C6H10EuN3O11P2 (C2/c): calculated and measured properties

### Volume
| source | value | notes |
|---|---|---|
| r²SCAN+rVV10 | 10.44 Å³/atom | calculated |
| measured | 10.61 Å³/atom | 103 K, diffraction |